First-principles data

| compound | symmetry | case | functional | remark | result | expt. |
|---|---|---|---|---|---|---|
| PtGe₂ | Pnnm, No. 58 | - | AM05 | - | density of states within about 0.2 eV of the Fermi level 0.365 states/eV per atom | - |
| VNb₄TaC₃ | P3m1, No. 156 | - | DFT (LDA) | doubtful: the k-mesh, or the interpolation on it, may be too coarse | density of states within about 0.2 eV of the Fermi level 0.448 states/eV per atom | - |
| Al₃Au₂IrTi₂Hf | Amm2, No. 38 | - | r²SCAN+SOC | - | density of states within about 0.2 eV of the Fermi level 0.554 states/eV per atom | - |
| InAuTe₄ | C2/m, No. 12 | +3% (001) biaxial strain, out-of-plane dimension fixed | DFT-HSE06 | - | density of states within about 0.2 eV of the Fermi level 0.112 states/eV per atom; energy relative to the unstrained cell 12.52 meV/atom; mean in-plane stress, positive in tension 1.960 GPa | - |
| VTaSi₂P₂ | P4mm, No. 99 | - | MN12-SX | - | density of states within about 0.2 eV of the Fermi level 0.133 states/eV per atom | - |
| AlZr₆C | R3̄, No. 148 | - | DFT-r2SCAN | - | density of states within about 0.2 eV of the Fermi level 0.939 states/eV per atom | - |
| gamma′-Co₄N | - | - | r²SCAN+SOC | - | density of states within about 0.2 eV of the Fermi level 0.992 states/eV per atom; largest spin moment on one atom 2.081 μB; largest orbital moment on one atom, in size 0.078 μB | Co4N (Pm-3m): ordered moment 1.43 μB (film, for Co, 300 K, XMCD) |
| MoPt2-type Pt₂V | - | biaxial ε_∥ = +2%, (001) plane | DFT-PBEsol | - | density of states within about 0.2 eV of the Fermi level 0.736 states/eV per atom; mean Fermi velocity 4.386 10⁵ m/s; energy relative to the unstrained cell 17.39 meV/atom; mean in-plane stress, positive in tension 9.418 GPa | - |
| InSc₂Se | R3̄m, No. 166 | - | DFT-r2SCAN | - | density of states within about 0.2 eV of the Fermi level 0.531 states/eV per atom; mean Fermi velocity 4.055 10⁵ m/s; Drude plasma energy (mean over directions) 3.645 eV; Drude plasma energy (in the basal plane) 3.753 eV; Drude plasma energy (along c) 3.420 eV; resistivity times mean free path, ρλ (mean over directions) 17.29 10⁻¹⁶ Ω m² | - |
| AlIn₃NSb₃ | Cm, No. 8 | - | DFT-PBEsol | - | density of states within about 0.2 eV of the Fermi level 0.332 states/eV per atom | - |
| ordered Mo₀.₆₂₅W₀.₃₇₅ | P4/mmm, No. 123 | in the unit cell of Ta₅W₃ | DFT-HSE06 | - | density of states within about 0.2 eV of the Fermi level 0.426 states/eV per atom | - |
| Zr₃ScC | Pm3̄m, No. 221 | - | DFT-PBEsol | - | density of states within about 0.2 eV of the Fermi level 1.024 states/eV per atom; shear modulus (Hill average) 65.02 GPa; Young's modulus (Hill average) 166.1 GPa; elastic constant C11 220.2 GPa; elastic constant C12 76.73 GPa; elastic constant C44 60.90 GPa | - |
| MgSe₂ | R3̄m, No. 166 | - | DFT-PBEsol | - | density of states within about 0.2 eV of the Fermi level 0.118 states/eV per atom | - |
| GaTa₂Ge | R3m, No. 160 | - | DFT-PBEsol | - | density of states within about 0.2 eV of the Fermi level 0.586 states/eV per atom; mean Fermi velocity 5.142 10⁵ m/s | - |
| Zr₂GeC | R3m, No. 160 | - | DFT-PBEsol | - | density of states within about 0.2 eV of the Fermi level 0.442 states/eV per atom; mean Fermi velocity 5.037 10⁵ m/s; shear modulus (Hill average) 94.27 GPa; Young's modulus (Hill average) 234.2 GPa; elastic constant C11 271.7 GPa; elastic constant C12 78.36 GPa | - |
| Tl₂PBi | I4̄2d, No. 122 | - | PBEsol+D3 | - | density of states within about 0.2 eV of the Fermi level 0.141 states/eV per atom | - |